monoclinic ordered Hf0.25Ti0.75O2 (C2/m, #12), biaxially strained by +3% in the (100) plane by WC => computed minimum direct band gap 1.936 eV
CoNi (P4/mmm), +1.5% biaxial strain in the (001) plane by EAM (force field) => strain-induced change in total energy 4.446 meV atom⁻¹, average of the two in-plane principal stresses (tension taken as positive) 4.086 GPa
alpha-lithium aluminium oxide (R-3m, #166), (0001)-plane biaxial strain: +1.5%, cell clamped out of plane by PBE+D4 => computed minimum direct band gap 6.107 eV
tetragonal MnFe2Ni (P4mm, #99) by DFT-PBE => net magnetic moment μ 0.8 μ_B/atom
tetragonal MnPt2Ni9 (P4/mmm, #123) by DFT-PBEsol => volume per atom 11 Å³ per atom
Mo2Ru3 (R-3m) by DFT-PBE => density of states within about 0.2 eV of the Fermi energy 1.248 states/eV per atom
W2MoS3Se3, atomically thin sheet, uniaxial strain εyy = +1.2%, y in-plane and ⊥ shortest lattice vector by DFT (r2SCAN) => in-plane lateral strain -0.252 %
α-Ti (P63/mmc) by GFN1-xTB (tight binding) => bulk modulus B0 153 GPa [observed: bulk modulus = 108.4 GPa (α)]
InAl5P6 (P3m1) by revPBE+D3 => effective mass of electrons 0.33 m_e
CsGaOSe (Pmm2) by DFT-PBE => density of states within about 0.2 eV of the Fermi energy 0.201 states/eV per atom, average band velocity magnitude at EF 3.386 10⁵ m/s
tetragonal Mn6Mg2CN (P4/mmm, #123) by DFT-PBE => computed energy band gap 0.0 eV
orthorhombic LiAlNb2O6 (Pmm2, #25), P = 6 GPa by MACE-MPA-0 (machine-learned potential) => volume per atom 11 Å³ per atom
tetragonal BaEuTi2O6 (P4/mmm, #123) by DFT-PBEsol => formation energy -3.3 eV per atom
rhombohedral Y3AlO6 (R3, #146) by DFT-PBE => volume per atom 13 Å³ per atom
hexagonal zinc telluride (P63mc, #186) by PBE+D3(BJ) => volume per atom 28 Å³ per atom [observed: volume = 27.59 Å³/atom (diffraction)]
ReSSe (P63mc) by optB88-vdW => volume per atom 19 Å³ per atom
K2BiPb3 (R-3m) by DFT (r2SCAN) => formation energy -0.3 eV per atom
β-Sn3N4 (P63/m) by DFT-PBE (remark: without LO-TO splitting) => maximum zone-center phonon frequency (no LO-TO splitting) 729 cm-1
monoclinic PtCoGeSi (P21, #4) by DFT-PBE => volume per atom 14 Å³ per atom
rhombohedral Rb4PtPdF12 (R-3m, #166), biaxially strained by -0.8% in the (0001) plane by rev-vdW-DF2 => strain-induced change in total energy 0.336 meV atom⁻¹, average of the two in-plane principal stresses (tension taken as positive) -0.339 GPa
Ga2AsBi (P-4m2) by DFT-PBEsol => density ρ 6.520 g/cc, average distance from each atom to its closest neighbor 2.556 Å, cell parameter a 4.232 Å, unit cell dimension c 6.020 Å, Bi-site bond length averaged over the 4 nearest neighbours 2.686 Å
cubic Ta2MoHg (Fm-3m, #225), P = 4 GPa by DFT (LDA) (remark: doubtful) => D(EF) 0.289 states/eV per atom, average band velocity magnitude at EF 2.490 10⁵ m/s
tetragonal In2GaPAs2 (P-4m2, #115), biaxially strained by -1% in the (001) plane by DFT (r2SCAN) => computed energy band gap 0.6 eV
trigonal NbSiC2 (P3m1, #156) by PET-OMat-S (machine-learned potential) => formation energy 0.0 eV per atom